DFT results

MACE-MPA-0 (machine-learned potential) gives the (0001) surface of dhcp Co in No. 194 (10.1 Å film) a surface energy γ of 2.24 J/m2. Measurements on Co (Fm-3m) find a mean surface energy of 2.282 J/m² (high temperature, near melting point). LDA predicts that the (100) surface of Nb2W2Mo in C2/m (12.9 Å film) has a density of electronic states g(E) within roughly 0.2 eV on either side of the Fermi level of 0.626 states/eV per atom. r²SCAN gives Mg4SnPbP4 in No. 121 a density of electronic states g(E) within roughly 0.4 eV on either side of the Fermi level of 0.344 states/eV per atom and a highest zone-center phonon frequency of the computed cell of 271.6 cm⁻¹. PBEsol gives Ge on the N site (site 1 of 2) in beta-Si3N4 (1 in 16) a cell parameter along the c axis of 2.945 Å, a ⟨d_NN⟩ (dopant site, 3-fold coordination) of 2.326 Å and an atomic volume change ΔΩ/Ω_0 of 2.895 %. PBE gives the (0001) surface of Te-I (6.0 Å film) (remark: doubtful: it includes the strain energy of another functional's geometry) a surface energy γ of 0.11 J/m2. r²SCAN predicts that the (100) surface of TiSiGe in No. 43 (4.9 Å film) has a theoretical band gap E_g of 0.00 eV. PBEsol predicts that ordered AlP0.5As0.5 in No. 31 has a formation enthalpy of -0.50 eV per atom. PET-OMat-S (machine-learned potential) gives Ti2TaGe3 in No. 13 a highest zone-center phonon frequency of the computed cell of 332.2 cm⁻¹. PBEsol predicts that Mn substituting for Ni in CuAl2-type Ta2Ni in I4/mcm (1 in 8) has a unit-cell edge length a of 6.141 Å, a cell parameter along the c axis of 4.849 Å, a ⟨d_NN⟩ (dopant site, 10-fold coordination) of 2.568 Å and an atomic volume change ΔΩ/Ω_0 of 0.131 %. r²SCAN+rVV10 gives Li on the Cu site in CuS in No. 131 (1 in 16) (remark: doubtful: it includes the strain energy of another functional's geometry) a substitutional energy of -1.42 eV. AM05+U gives a neutral Bi vacancy in NaBiTi2O6 in R3 (40-atom cell) a M_tot per cell of 0.996 μ_B and a maximum spin magnetic moment on a single atom of 0.167 μ_B. r²SCAN+SOC predicts that the (100) surface of YRu2P2 in No. 139 (6.0 Å film) has a density of electronic states g(E) within roughly 0.2 eV on either side of the Fermi level of 0.527 states/eV per atom. SevenNet-l3i5 (machine-learned potential) predicts that BaSrZr2O6 in Pmn21 has a formation enthalpy of -3.23 eV per atom. optB86b-vdW predicts that ordered WTe0.5Se1.5 in No. 156 has a mean atomic volume of 21.7 Å3/atom. PBE+D3(BJ) predicts that Sb2SeTe2 in No. 160 has a mean atomic volume of 29.5 Å3/atom. When Sb2SeTe2 (R-3m) is measured, the volume is 30.32 Å³/atom (302 K, diffraction). PBEsol predicts that RhCo in No. 194 has a lowest q = 0 optical phonon frequency ν_opt (minus sign if imaginary) of 96.72 cm⁻¹.